RbCdYBr5Cl in P1, +2% uniaxial strain along [001], other dimensions held
functional: HSE06
calculated minimum direct energy gap: 4.658 eV

LaCO in #12
functional: DD-RSH-CAM
calculated minimum direct energy gap: 5.477 eV

SrBaAsI in #160, ε_biax = -1.6% in the (11-20) plane
functional: r2SCAN
calculated minimum direct energy gap: 1.631 eV

BiSc2NaO6 in #146, 8 GPa
functional: WC
calculated minimum direct energy gap: 2.033 eV

CdMg2S3 in #9, lattice fixed to that of Mg2ZnS3
functional: HSE06
calculated minimum direct energy gap: 3.936 eV

Rh2O3(II)-type indium oxide, ε_biax = +1.5% in the (001) plane
functional: PBE0
calculated minimum direct energy gap: 3.104 eV
measured: unstrained In2O3 (Ia-3): band gap = 2.61 eV

Sn2HgZnO6 in #146
functional: HSE12+SOC
calculated minimum direct energy gap: 2.609 eV
harmonic average of the effective mass of holes over crystal directions: 1.425 m0

Cs5AgO2Te in P4/mmm
functional: HSE06
calculated minimum direct energy gap: 2.227 eV

r-boron nitride in #160
functional: DD-r2SCANH
calculated minimum direct energy gap: 7.230 eV
measured: BN (hexagonal (layered), P63/mmc): smallest direct gap = 6.42 eV (film, 300 K, photocurrent excitation spectroscopy)

Zn3HgMgSe5 in #160, lattice fixed to that of MgHgZn3S5
functional: LDA
calculated minimum direct energy gap: 0.632 eV

CuC2NH2Br in P-1, -1.2% biaxial strain in the (010) plane
functional: HSE06+D3(BJ)
calculated minimum direct energy gap: 2.476 eV

Mg2ZnO3 in P4/nmm, +3% uniaxial strain along [100]
functional: ωB97X
calculated minimum direct energy gap: 9.864 eV

CaBa2Cl6 in #189
functional: HSE06
calculated minimum direct energy gap: 5.476 eV

Al3GaBP5 in #160, ε_biax = +2% in the (0001) plane
functional: HSE06
calculated minimum direct energy gap: 1.518 eV

ordered Mg0.75Zn0.25O in #166
functional: PBEsol
calculated minimum direct energy gap: 3.284 eV

MgCd4SeTe4 in #119
functional: HSE06
calculated minimum direct energy gap: 1.712 eV